With G0W0+BSE, we obtain for Ca3Al3Si2TaO14 (P321) a binding energy of the first direct exciton of 1.631 eV, a spectral position of the lowest-energy bright exciton of 6.210 eV and an index of refraction at 589 nm (excitons included) of 1.765.
Calculations on the Nb-Co-Al compound Nb2CoAl3 (#65) with PBEsol+DMFT yield a theoretical energy band gap of 0.00 eV.
With r2SCAN+rVV10, we obtain for Se5Sn4Te3Zn4 (#35) (Cmm2 ordering, 25% unlike pairs) a theoretical energy band gap of 0.00 eV.
With r2SCAN, we obtain for the Ti-Ru-Fe compound Ti4RuFe3 (#123) a density of electronic states g(E) within roughly 0.4 eV on either side of the Fermi level of 0.336 states/eV per atom.
With PBE0, we obtain for barium zirconium tin oxide (Ba2ZrSnO6) (#123) a theoretical minimum direct band gap of 5.099 eV. In experiments on BaZr0.5Sn0.5O3 (alloy, Pm-3m), the band gap is 4.2 eV (UV-vis diffuse reflectance at room temperature).
With LDA+SOC, we obtain for calcium iron lead oxide (Ca2FePbO6) (#87) (at the lattice parameters of Sr2FePbO6) a net magnetic moment μ of 0.27 μB per atom.
With HSE06, we obtain for BiFeO3 (R3c) (remark: not the ground state) a largest single-site spin moment (m_max) of 4.255 μ_B. Measurements on it find an ordered moment of 3.7 μB (perovskite, for Fe, neutron diffraction).
Calculations on C6H6O7 (#19) (at p = 2 GPa) with GW (G₀W₀@r2SCAN) yield a theoretical minimum direct band gap of 7.852 eV.
Calculations on C6H16ClN (P31c) (at 1.5 GPa) with rVV10 yield a V/N of 7.7 A^3/atom. Experimentally, C6H16ClN (P31c) at ambient pressure has a volume of 8.60 Å³/atom (120 K, diffraction).
Calculations on Cu3N (Pm-3m) (+1.6% biaxial strain in the (110) plane, other dimensions held) with PBEsol yield a strain energy of 6.064 meV atom⁻¹ and an avg. in-plane stress (+ = tension) of 4.377 GPa.
Calculations on barium silver silicide (BaAg2Si) (#160) with MACE-MPA-0 (machine-learned potential) (remark: without LO-TO splitting) yield an ω_max(Γ) of 182 cm-1.
Calculations on Cs3RbK2Sb2 (P3m1) with HSE06 yield a formation energy of -0.45 eV atom⁻¹.
With MACE-MPA-0+D3(BJ) (machine-learned potential), we obtain for NpO2F2 (neptunyl fluoride) (#166) (uniaxially strained by +3% along [11-20]) a strain energy of 2.984 meV atom⁻¹ and a uniaxial tensile stress (negative in compression) of 2.396 GPa.
With MACE-MPA-0 (machine-learned potential), we obtain for MoPt4Se10 (C2/m) (remark: doubtful: it includes the strain energy of another functional's geometry) a formation energy of -0.34 eV atom⁻¹.
With mBEEF, we obtain for the Mn-Ga-Al compound MnGa2Al6 (#189) a V/N of 15.4 A^3/atom.
Calculations on chromium titanium tungsten nitride (Cr2TiW2N5) (#156) (P3m1 ordering, 5% unlike pairs) with PET-OMat-S (machine-learned potential) yield a V/N of 9.5 A^3/atom.
Calculations on LiAlSe2 (lithium aluminum selenide) (#122) with mBEEF yield a V/N of 23.0 A^3/atom.
Calculations on tetragonal tungsten trioxide (#130) with WC (remark: doubtful: the cell's symmetry or starting geometry may have kept it from a lower structure) yield a theoretical energy band gap of 0.41 eV. Measurements on WO3 (P21/c) find a band gap of 2.8 eV (approximate).
With HSE06+D3, we obtain for CF4 (carbon tetrafluoride) (#36) (at p = 1 GPa) a theoretical minimum direct band gap of 12.01 eV.
With PBEsol, we obtain for PbGe3O8 (C2/m) a frequency of the lowest Γ-point optical mode (negative values denote imaginary frequencies) of 93.04 cm-1.
Calculations on the Cr-Mo-Cu compound Cr2MoCu12 (#87) with PBEsol yield a net magnetic moment μ of 0.48 μB per atom.
With r2SCAN, we obtain for LaNiO2 (P4/mmm) (+1.6% uniaxial strain along [001]) a V/N of 13.3 A^3/atom.
With HSE06, we obtain for lanthanum nickel ruthenium germanide (LaNiRuGe2) (#119) a V/N of 17.9 A^3/atom.
Calculations on C6H10S2 (#14) ((001) in-plane biaxial strain of +0.75%) with r2SCAN+rVV10 yield a V/N of 10.5 A^3/atom.